Calculated properties

With GGA-PBE, we obtain for PdCd₃ (space group No. 221) a bulk modulus of 83 GPa.
Calculations on InGaSb₂ (space group No. 156) with GGA-PBE yield a bulk modulus of 39 GPa.
With GGA-PBEsol, we obtain for AlN (space group Fm-3m) a bulk modulus of 258 GPa. In experiments on AlN (Fm-3m), the bulk modulus is 295 GPa (powder, diamond anvil cell equation of state).
With SevenNet-0 (machine-learned potential), we obtain for CdGeN2 (space group P21/c) a bulk modulus of 113 GPa.
Calculations on Cs₂Pt₃S₂Se₂ (space group No. 42) with PET-OMAD-S+D3(BJ) (machine-learned potential) yield a bulk modulus of 29 GPa.
Calculations on InBP₂ (space group No. 115) with SevenNet-0 (machine-learned potential) yield a bulk modulus of 77 GPa.
With r2SCAN+rVV10, we obtain for PbSnO2 (space group P4/nmm) a bulk modulus of 39 GPa.
With LAK, we obtain for fcc nickel a bulk modulus of 203 GPa. In experiments on Ni (Fm-3m), the bulk modulus is 186 GPa (fcc).
With PBEsol+SOC, we obtain for rock-salt sodium chloride a bulk modulus of 26 GPa. In experiments on it, the bulk modulus is 24 GPa (300 K).
With PET-OMAD-S (machine-learned potential), we obtain for SiSn (space group No. 187) a bulk modulus of 57 GPa.
Calculations on m-hafnium oxide with SevenNet-l3i5+D3(BJ) (machine-learned potential) yield a bulk modulus of 185 GPa. As measured, it has a bulk modulus of 195 GPa (X-ray diffraction under pressure).
Calculations on Ta₂NbWO₈ (space group No. 12) with PET-OMat-S (machine-learned potential) yield a bulk modulus of 198 GPa.
With GGA-PBEsol, we obtain for wurtzite indium arsenide (space group No. 186) a bulk modulus of 55 GPa. Experimentally, InAs (zincblende, F-43m) has a bulk modulus of 60 GPa.
With MACE-MPA-0 (machine-learned potential), we obtain for Ca₃GeO (space group No. 221) (at the lattice parameters of Ca₃PbO) a bulk modulus of 47 GPa.
Calculations on VNbCN (space group No. 156) with PET-OMAD-S (machine-learned potential) yield a bulk modulus of 291 GPa.
With SevenNet-0 (machine-learned potential), we obtain for SrSnMoO₆ (space group No. 149) a bulk modulus of 79 GPa.
Calculations on L12 SnPd₃ with GGA-PBEsol yield a bulk modulus of 179 GPa.
Calculations on BiSc₆InN₈ (space group No. 12) with SevenNet-0 (machine-learned potential) yield a bulk modulus of 206 GPa.
With SevenNet-l3i5 (machine-learned potential), we obtain for Ca₂HfRuO₆ (space group No. 12) a bulk modulus of 169 GPa.
Calculations on Ca2LaGeP (space group P4mm) with SevenNet-0 (machine-learned potential) (remark: doubtful: it relaxed to a cell whose proportions differ from the given one's by over 8%) yield a bulk modulus of 33 GPa.
With PET-MAD-S 1.6 (machine-learned potential), we obtain for PbMg₃Se₂Te₂ (space group No. 160) a bulk modulus of 51 GPa.
With PET-OMat-S (machine-learned potential), we obtain for hcp titanium a bulk modulus of 108 GPa. Experimentally, it has a bulk modulus of 109.4 GPa (isothermal, piston-cylinder compression).
Calculations on Ag₃SCl (space group No. 146) with GGA-PBEsol yield a bulk modulus of 60 GPa.
With PET-OMat-S (machine-learned potential), we obtain for Ga₄SbAs₃ (space group No. 215) (at the lattice parameters of In₄SbAs₃) a bulk modulus of 18 GPa.